Computed values

Within r2SCAN, NaTlTeSe₄ (Cm) is found to have an average volume per atom of 28.9 Å^3/atom. Within BEEF-vdW, InO (I4/mmm) is found to have an average volume per atom of 19.3 Å^3/atom. Within PET-OMat-S (machine-learned potential), BaAu₂InS₄ (I222) is found to have an average volume per atom of 25.6 Å^3/atom. ZrCu2Zn (Fm-3m) was studied in WC, where its average volume per atom equals 14.2 Å^3/atom. Measurements on it find a volume of 14.75 Å³/atom (diffraction). Within r2SCAN, MgCdSTe (R3m) (under biaxial strain of -1% in the (0001) plane) is found to have an average volume per atom of 28.4 Å^3/atom. Within PET-MAD-S 1.6 (machine-learned potential), Cd₄S₃Se (I4/mmm) is found to have an average volume per atom of 20.9 Å^3/atom. Within r2SCAN, Hg₃ZnSe₄ (R3m) (under biaxial strain of -1% in the (112̄0) plane) is found to have an average volume per atom of 27.5 Å^3/atom. Within r2SCAN, In₂Al₅As₆Sb (R3m) (under biaxial strain of -1.5% in the (0001) plane) is found to have an average volume per atom of 24.7 Å^3/atom. Within HSE06, rhombohedral GeTe is found to have an average volume per atom of 27.5 Å^3/atom. In experiments on GeTe (Fm-3m), the volume is 27.27 Å³/atom (diffraction). Within HSE06, CaCdC₄N₄S₄ (C2) is found to have an average volume per atom of 21.3 Å^3/atom. Within r2SCAN, ScNaO₂ (R3̄m) is found to have an average volume per atom of 14.2 Å^3/atom. MgYCo4 (F-43m) was studied in r2SCAN+rVV10, where its average volume per atom equals 14.3 Å^3/atom. Within MS-PBEl, CuBS₂ (I4̄2d) (under biaxial strain of +2% in the (110) plane) is found to have an average volume per atom of 14.6 Å^3/atom. Pb₂SeTe (R3̄m) was studied in HSE06, where its average volume per atom equals 31.9 Å^3/atom. SnSi₆C (P4̄2m) (under biaxial strain of -1.2% in the (001) plane) was studied in r2SCAN, where its average volume per atom equals 18.4 Å^3/atom. NaLi₂BiI₆ (R3) was studied in r2SCAN, where its average volume per atom equals 36.1 Å^3/atom. Within LDA, Nb3CoAl3Ga2 (P-62m) (remark: doubtful) is found to have an average volume per atom of 14.8 Å^3/atom. SrPbF₆ (Fm3̄m) was studied in WC, where its average volume per atom equals 22.3 Å^3/atom. Experiment gives SrPbF6 (P42/mmc) a volume of 15.20 Å³/atom (diffraction). Within PBEsol, YAlSi (P4/nmm) is found to have an average volume per atom of 19.1 Å^3/atom. Experiment gives YAlSi (Cmcm) a volume of 19.57 Å³/atom (diffraction). Within MS-B86bl, Cu₂In (Cmcm) (pressurized to 2 GPa) is found to have an average volume per atom of 14.6 Å^3/atom. Within HSE06, BeCdGe₂As₄ (I4̄) is found to have an average volume per atom of 22.4 Å^3/atom. VIr (P2₁/m) was studied in SOGGA11, where its average volume per atom equals 14.2 Å^3/atom. As measured, VIr (P4/mmm) has a volume of 14.00 Å³/atom (diffraction). Within SevenNet-0 (machine-learned potential), CsKRb₂Br₄F₄ (Amm2) is found to have an average volume per atom of 29.1 Å^3/atom. Within SevenNet-l3i5 (machine-learned potential), CdHg₆Se₅Te₂ (R3m) is found to have an average volume per atom of 32.5 Å^3/atom.